Calculated properties

YScHfSe5 (P21/c) was studied in r²SCAN+rVV10, where its mean atomic volume equals 22.1 Å³ per atom. Within DFT-r2SCAN, NiIn2Te4 (P-3m1) is found to have a mean atomic volume of 32.6 Å³ per atom. Within DFT-r2SCAN, Pd3InSi4 (R-3m) is found to have a mean atomic volume of 15.4 Å³ per atom. Li31Mg7Mn6N26 (P1) was studied in r²SCANh, where its mean atomic volume equals 9.9 Å³ per atom. Within DFT-r2SCAN, Mn3CoAl10 (P63/mmc) is found to have a mean atomic volume of 14.3 Å³ per atom. Within DFT-HSE06, BaLaNbVO6 (R-3) is found to have a mean atomic volume of 13.1 Å³ per atom. Hf3B (Pmc21) was studied in DFT-r2SCAN, where its mean atomic volume equals 17.7 Å³ per atom. Within r²SCAN+U, AlV2O4 (Imma) is found to have a mean atomic volume of 10.3 Å³ per atom. In the lab, AlV2O4 (Fd-3m) shows a volume of 9.82 Å³/atom (diffraction).